[HSE] CoSn₂ (I4/mcm, #140), -3% uniaxial deformation along [110]: density of states within about 0.2 eV of the Fermi level = 0.321 states/eV per atom, energy relative to the unstrained cell = 10.63 meV/atom, uniaxial stress, positive in tension = -6.357 GPa
[r2SCAN+SOC] AgGeSeS₂ (C2/m, #12): density of states within about 0.2 eV of the Fermi level = 0.592 states/eV per atom
[HISS] CsF₂ (I4/mmm, #139), +5.4% shear, axes [110] and [001]: density of states within about 0.2 eV of the Fermi level = 0.355 states/eV per atom, mean Fermi velocity = 6.448 10⁵ m/s, energy relative to the unstrained cell = 1.761 meV/atom, shear stress = 0.494 GPa
[HSE] CoAu₃ (R3̄m, #166): density of states within about 0.2 eV of the Fermi level = 0.278 states/eV per atom, spin polarisation near the Fermi level = -12.11 %, largest spin moment on one atom = 1.998 μB
[GGA-PBEsol] Ti3NiN (Cmcm): density of states within about 0.2 eV of the Fermi level = 0.603 states/eV per atom, shear modulus (Hill average) = 100.4 GPa, Young's modulus (Hill average) = 256.8 GPa, Poisson's ratio (Hill average) = 0.279, longitudinal speed of sound in a polycrystal = 7.526 km/s, transverse speed of sound in a polycrystal = 4.166 km/s
[r²SCAN] CaIrRhO₆ (P312, #149), fixed BaIrRhO₆ cell: density of states within about 0.2 eV of the Fermi level = 0.598 states/eV per atom, spin polarisation near the Fermi level = 65.69 %, largest spin moment on one atom = 0.891 μB
[LDA] In₂Se (P3̄m1, #164): density of states within about 0.2 eV of the Fermi level = 0.321 states/eV per atom, mean Fermi velocity = 8.814 10⁵ m/s
[rSCAN] CaCo₂SiP (I4mm, #107): density of states within about 0.2 eV of the Fermi level = 0.568 states/eV per atom
[r²SCAN] RuPd₂NiGe₂ (P4̄m2, #115), +0.5% uniaxial deformation along [001]: density of states within about 0.2 eV of the Fermi level = 0.737 states/eV per atom, energy relative to the unstrained cell = 0.200 meV/atom, uniaxial stress, positive in tension = 0.723 GPa
[r²SCAN] Al₂TeS (R3m, #160), fixed Ga₂TeS cell: density of states within about 0.2 eV of the Fermi level = 0.216 states/eV per atom, mean Fermi velocity = 6.475 10⁵ m/s
[optB88-vdW] CaRu₂Ga₃ (P6/mmm, #191): density of states within about 0.2 eV of the Fermi level = 0.869 states/eV per atom
[LDA] rock-salt ZrN (Fm-3m), +2.4% uniaxial strain along [001]: density of states within about 0.2 eV of the Fermi level = 0.328 states/eV per atom, mean Fermi velocity = 10.14 10⁵ m/s, Drude plasma energy (mean over directions) = 8.902 eV, Drude plasma energy (in the basal plane) = 8.997 eV, Drude plasma energy (along c) = 8.707 eV, resistivity times mean free path, ρλ (mean over directions) = 6.590 10⁻¹⁶ Ω m² [observed: ZrN (Fm-3m): plasma energy = 7.66 eV (film, 295 K, Drude-Lorentz fit to published optical spectra), plasma energy = 8.08 eV (film, Drude-Lorentz fit to a published dielectric function)]
[optB88-vdW] Ti₂TaNb₃ (P3m1, #156): density of states within about 0.2 eV of the Fermi level = 1.474 states/eV per atom
[HSE] NiAg2SnTe4 (I-42m) (remark: doubtful: the run may have ended in a false, metastable or unconverged electronic or spin state): density of states within about 0.2 eV of the Fermi level = 0.575 states/eV per atom
[BEEF-vdW] SnSi₃Ge₄ (P3m1, #156): density of states within about 0.2 eV of the Fermi level = 0.098 states/eV per atom
[GGA-PBEsol] ZnCdO₂ (P4/mmm, #123): density of states within about 0.2 eV of the Fermi level = 0.121 states/eV per atom